{"compound": "Nd6Mg3GeSe14", "space_group": "P3", "method": "hybrid DFT (HSE06)", "remark": "4f levels left out", "theoretical bandgap [eV]": 2.37}
{"compound": "YInTe2", "space_group": "R-3m", "method": "hybrid DFT (HSE06)", "theoretical bandgap [eV]": 0.23}
{"compound": "Zr5Ge3O16", "space_group": "C2", "method": "hybrid DFT (HSE06)", "theoretical bandgap [eV]": 5.69}
{"compound": "Al2Te2Se", "space_group": "Cmc21", "method": "optB88-vdW", "theoretical bandgap [eV]": 1.59}
{"compound": "CdIr2S4", "space_group": "Fd-3m", "method": "hybrid DFT (HSE06)", "theoretical bandgap [eV]": 2.14}
{"compound": "HgZnIn4Se8", "space_group": "F-43m", "method": "r²SCAN+rVV10", "theoretical bandgap [eV]": 0.36}
{"compound": "PaGe", "space_group": "P63/mmc", "method": "DFT (r2SCAN)", "theoretical bandgap [eV]": 0.00}
{"compound": "Pt2AgP", "space_group": "Cmcm", "method": "DFT (r2SCAN)", "theoretical bandgap [eV]": 0.00}
{"compound": "CsCuCl2", "space_group": "I4/mcm", "method": "hybrid DFT (HSE06)", "theoretical bandgap [eV]": 4.34}
{"compound": "Ca5Cu2Ga2As4S2", "space_group": "R3m", "method": "r²SCAN+rVV10", "theoretical bandgap [eV]": 0.11}
{"compound": "Hg26SiCS26", "space_group": "F-43m", "system": "without spin polarization", "method": "HSEsol", "theoretical bandgap [eV]": 0.18}
{"compound": "GdAl23TiSi5O48", "space_group": "Pm", "method": "hybrid DFT (HSE06)", "theoretical bandgap [eV]": 4.07}
{"compound": "ZrNi3P3", "space_group": "I4/mmm", "method": "DFT (r2SCAN)", "theoretical bandgap [eV]": 0.00}
{"compound": "Sc3Zr6C8", "space_group": "R3", "method": "DFT (r2SCAN)", "theoretical bandgap [eV]": 0.00}
{"compound": "Sr2CoTaO6", "space_group": "P63/mmc", "method": "hybrid DFT (HSE06)", "theoretical bandgap [eV]": 4.40}
{"compound": "InPaO4", "space_group": "P2/c", "method": "r²SCANh", "theoretical bandgap [eV]": 4.30}
{"compound": "Bi2MgO4", "space_group": "R-3m", "method": "r²SCAN+rVV10", "theoretical bandgap [eV]": 1.49}
{"compound": "Mg5O4Te", "space_group": "C2", "method": "HSEsol", "theoretical bandgap [eV]": 2.53}
{"compound": "Rb6Na4Cu2BiSb3", "space_group": "R-3m", "method": "hybrid DFT (HSE06)", "theoretical bandgap [eV]": 1.25}
{"compound": "AgAsO3", "space_group": "Pnn2", "method": "hybrid DFT (HSE06)", "theoretical bandgap [eV]": 1.42}
{"compound": "Bi12NiGa11O48", "space_group": "Cmmm", "method": "hybrid DFT (HSE06)", "theoretical bandgap [eV]": 1.14}
{"compound": "RbCa3Nb4O13", "space_group": "Pmc21", "system": "without spin polarization", "method": "DFT (r2SCAN)", "theoretical bandgap [eV]": 0.00}
{"compound": "LiGdHg22Cd8S32", "space_group": "P-42m", "method": "hybrid DFT (HSE06)", "theoretical bandgap [eV]": 1.14}
{"compound": "K2MgTe2", "space_group": "Ibam", "method": "hybrid DFT (HSE06)", "theoretical bandgap [eV]": 3.26}
{"compound": "Ca2SeS", "space_group": "P-6m2", "method": "DD-RSH-CAM with spin-orbit coupling", "theoretical bandgap [eV]": 3.95}
{"compound": "S3O7", "space_group": "P1", "method": "DFT (r2SCAN)", "theoretical bandgap [eV]": 3.54}
{"compound": "In2Ga4S9", "space_group": "P-4n2", "method": "hybrid DFT (HSE06)", "theoretical bandgap [eV]": 2.60}
{"compound": "PdS2", "space_group": "Fd-3m", "method": "hybrid DFT (HSE06)", "theoretical bandgap [eV]": 1.20, "experiment": "PdS2 (Pbca): band gap = 0.7 eV"}
{"compound": "Pd29Tl7", "space_group": "Pmm2", "method": "DFT (r2SCAN)", "theoretical bandgap [eV]": 0.00}
{"compound": "BaHgSe", "space_group": "P63/mmc", "method": "DD-r²SCANH with spin-orbit coupling", "theoretical bandgap [eV]": 0.92}
{"compound": "CuCd2InSe4", "space_group": "Cm", "method": "hybrid DFT (HSE06)", "theoretical bandgap [eV]": 0.70, "experiment": "CuCd2InSe4 (alloy, F-43m): band gap = 1.05 eV"}
{"compound": "Bi3B5O12", "space_group": "Pnma", "system": "no spin", "method": "HSE06+D3", "theoretical bandgap [eV]": 4.80}